Computed values

Crystal & Space group & Case & Method & Remark & Volume per atom [A^3/atom] & measured \\
\hline
Sn2SeTe & Pmn21 & - & rev-vdW-DF2 & - & 29.8 & - \\
InNbO$_4$ & P2/c & uniaxial strain ε = +0.8% along [100] & MACE-MPA-0 (machine-learned potential) & - & 12.7 & unstrained InNbO4 (P2/c): volume = 11.96 Å³/atom (diffraction) \\
BaNiPb$_2$ & Cmcm & - & HISS & - & 27.8 & - \\
SnGeSe$_2$ & P4/mmm & - & r²SCAN & - & 24.8 & - \\
LiY$_2$Cu$_2$ & P4/mbm & P = 4 GPa & r²SCAN+rVV10 & - & 19.8 & - \\
Zn$_2$Cd$_2$SSe$_3$ & P-42$_1$m & - & r²SCAN & - & 24.8 & - \\
TiWMoCo & Imm2 & +0.5% uniaxial strain along [010] & PET-OMat-S (machine-learned potential) & - & 14.8 & - \\
FeAl & R-3m & - & GGA-PBEsol & not the ground state & 12.6 & FeAl (Pm-3m): volume = 12.32 Å³/atom (diffraction) \\
Cr$_3$C$_2$ & P4/mbm & biaxial ε$_∥$ = +0.5%, (110) plane & GGA-PBEsol & - & 8.3 & unstrained Cr3C2 (Pnma): volume = 8.98 Å³/atom (diffraction) \\
C$_6$H$_{12}$N$_2$O$_4$ & P-1 & P = 4 GPa & HSE06+D3 & - & 7.1 & C6H12N2O4 (P-1) at ambient pressure: volume = 8.17 Å³/atom (120 K, diffraction) \\
H$_6$InGaN$_2$F$_6$ & Cm & biaxial ε$_∥$ = +2%, (001) plane & r²SCAN & - & 10.1 & - \\
Fe$_4$Ni$_5$ & I4/m & - & GGA-PBEsol & - & 10.8 & - \\
Ti2Co3Zn & R-3m & - & SevenNet-l3i5 (machine-learned potential) & - & 12.9 & - \\
IrCo$_2$Pt$_2$ & P4/n & - & r²SCAN & - & 13.5 & - \\
La$_6$InPb$_2$ & P-62m & - & r²SCAN & - & 34.5 & - \\
MgZrGa$_6$ & C2/m & chemically ordered, P4/mmm & PET-OMAD-S (machine-learned potential) & - & 16.9 & - \\